DFT results

[MACE-MPA-0 (machine-learned potential)] CdZn2O3 [C2], (100) surface, 15.3 Å film: specific surface energy = 0.80 J/m^2
[DFT-LDA] PbI₂ [Cmce, No. 64], sheet, 4 ML: theoretical smallest direct gap = 2.173 eV [observed: PbI2 (R-3m): band gap = 2.98 eV (film, 1 layer, scanning tunnelling spectroscopy)]
[DFT-LDA] TaGeSi [Fdd2, No. 43]: heat of formation = -0.38 eV per atom
[DFT (PBE)] Mg2Si [Fm-3m], (111) surface, 7.3 Å film (remark: doubtful: it includes the strain energy of another functional's geometry): specific surface energy = 0.61 J/m^2
[DFT (PBE)] ordered ZnSe₀.₅Te₀.₅ [P3m1, No. 156]: hole eff. mass (directional harmonic avg.) = 0.195 m0, arithmetic mean of the Voigt and Reuss shear moduli = 23.44 GPa, Hill-averaged Young's modulus = 60.52 GPa, elastic stiffness coefficient c11 = 81.31 GPa, elastic stiffness coefficient c12 = 35.16 GPa
[DFT (PBEsol)] Bi₃SbTe₆, sheet (remark: doubtful): conduction band minimum below the vacuum level = 4.57 eV
[DFT-LDA] Sc7AlN8 [Cmmm], neutral Sc vacancy (site 1 of 3), 32-atom cell, from the pure elements: formation energy E_f = 9.93 eV
[DFT-LDA] IrRu₃O₈ [P2/m, No. 10]: bulk modulus K = 311 GPa
[PBEsol+D3(BJ)-ATM] RuRh3 [Pm-3m]: shear sound speed (polycrystalline) = 3.961 km s⁻¹, Debye temperature from elastic constants = 553.3 K [observed: Rh0.75Ru0.25 (alloy, Fm-3m): Debye temperature = 396.9 K (calorimetric, from 1.4 to 4.2 K data, low-temperature specific heat)]
[DFT (PBE)] Si, neutral hydrogen interstitial (Hᵢ), 32-atom supercell: largest atomic shift in the host crystal = 0.434 Å
[PBEsol+D3(BJ)] ordered GaSe₀.₅S₀.₅ [R3m, No. 160], sheet, 1 ML (remark: doubtful: it includes the strain energy of another functional's geometry): heat of formation = -0.52 eV per atom
[DFT (PBEsol)] Ge₃Si₃P₄As₂, sulfur-for-arsenic substitution (S_{As}) (next to 2 Ge and 1 Si) in a sheet, S doping level: 16.7%: theoretical occupied-unoccupied gap = 0.000 eV
[DFT-LDA] ordered In₀.₅Ga₀.₅P₀.₅As₀.₅ [R3m, No. 160], (112̄0) face, d_slab = 8.3 Å: ionization potential = 5.31 eV
[DFT (PBEsol)] InAlB₃N₅ [Cm, No. 8]: bulk modulus K = 262 GPa
[DFT (PBEsol)] AgCaP [P6̄2m, No. 189]: volumetric mass density = 5.171 g/cm³, mean nearest-neighbour distance = 2.721 Å, a = 6.926 Å, c = 4.149 Å, average bond length from P to its 9 closest atoms = 2.814 Å [observed: a = 7.043, c = 4.161 Å (hexagonal ordered-Fe2P type, 300 K, powder XRD)]
[r2SCAN meta-GGA] OsLiO₃ [R3̄c, No. 167], rhenium-for-osmium substitution (Re_{Os}), 1 of 8 replaced: density of states N(E) averaged over approximately E_F ± 0.4 eV = 0.530 states/eV per atom
[PBE+D3(BJ)] LiO₄I [I4₁/a, No. 88], sheet, 4 ML: theoretical smallest direct gap = 1.789 eV
[r2SCAN meta-GGA] Pt₈Ti [I4/mmm, No. 139], (001) face, d_slab = 5.9 Å (remark: doubtful: it includes the strain energy of another functional's geometry): specific surface energy = 2.27 J/m^2
[r2SCAN meta-GGA] InCdSc₆ [P6̄m2, No. 187], zinc-for-indium substitution (Zn_{In}), 1 of 6 replaced (remark: doubtful): density of states N(E) averaged over approximately E_F ± 0.4 eV = 1.226 states/eV per atom
[PET-OMat-S (machine-learned potential)] Al₃Ga₄BN₄As₄ [P3m1, No. 156]: heat of formation = -0.22 eV per atom
[DFT-LDA] ordered W₀.₂₅Mo₀.₇₅Te₀.₇₅S₀.₅Se₀.₇₅ [Pm, No. 6] (remark: doubtful: it includes the strain energy of another functional's geometry): energy relative to the composition-weighted average of WMo₃S₅Se₃ and WMo₃Te₅Se₃ in their Pm forms = 15.30 meV atom⁻¹
[DFT (PBEsol)] rutile-type CrO₂, (100) face, d_slab = 8.8 Å: electron work function = 5.98 eV
[r²SCAN+D3(BJ)-ATM] ZrSiO4, (001) film, about 13 Å thick: theoretical energy band gap = 4.58 eV
[DFT (PBEsol)] Zr₂CS MAX phase, hafnium-for-zirconium substitution (Hf_{Zr}), 1 of 16 replaced: energy of substitution = 0.06 eV
[SevenNet-0+D3(BJ) (machine-learned potential)] InTe [P6̄m2, No. 187], neutral tellurium vacancy defect (Vac_{Te}) (site 1 of 2), 32-atom host supercell, Te-rich regime: formation energy E_f = 1.65 eV
[r2SCAN meta-GGA] Pt₃SSe₅, neutral platinum vacancy defect (Vac_{Pt}) (next to 2 S and 4 Se) in a sheet, 27-atom cell, chemical potentials of the pure elements (remark: doubtful: it includes the strain energy of another functional's geometry): formation energy E_f = 3.46 eV
[DFT (PBE)] LaSi [Cmcm, No. 63], zirconium-for-lanthanum substitution (Zr_{La}) (15-fold site), Zr doping level: 25%: density of states N(E) averaged over approximately E_F ± 0.4 eV = 0.703 states/eV per atom
[r2SCAN meta-GGA] Al₄CuRu [I422, No. 97], neutral hydrogen interstitial (Hᵢ), 24-atom supercell (remark: doubtful: the cells may differ in a second way, such as a distortion that only some of them made, so their differences needn't come from the stated change): density of states N(E) averaged over approximately E_F ± 0.4 eV = 0.327 states/eV per atom
[r2SCAN meta-GGA] ordered Ga₀.₅Al₀.₅ [Pm, No. 6], zinc-for-aluminum substitution (Zn_{Al}) (next to 8 Al and 4 Ga), 1 of 16 replaced (remark: doubtful): energy of substitution = 0.14 eV
[r2SCAN meta-GGA] Al₄Ti [R3̄m, No. 166], (112̄0) face, d_slab = 5.9 Å (remark: doubtful): density of states N(E) averaged over approximately E_F ± 0.2 eV = 0.626 states/eV per atom
[DFT (PBE)] Bi₃SbSe₂Te₄ [Cm, No. 8], (010) face, d_slab = 8.6 Å: conduction band minimum below the vacuum level = 4.01 eV
[DFT (PBEsol)] SiO₂ [I4₁/amd, No. 141], (100) face, d_slab = 5.3 Å: conduction band minimum below the vacuum level = 2.89 eV [observed: SiO2 (amorphous): electron affinity = 0.9 eV (298 K)]